First-principles data

| Compound | Space group | Method | Volume [Å³ per atom] | lab value |
|---|---|---|---|---|
| orthorhombic SrLuNi$_3$Si$_5$ | No. 46 | PBE | 15.6 | - |
| orthorhombic Li$_3$NbO$_4$ (trilithium niobate) | No. 63 | r²SCAN | 11.7 | Li3NbO4 (C2/m): volume 9.48 Å³/atom (300 K, diffraction) |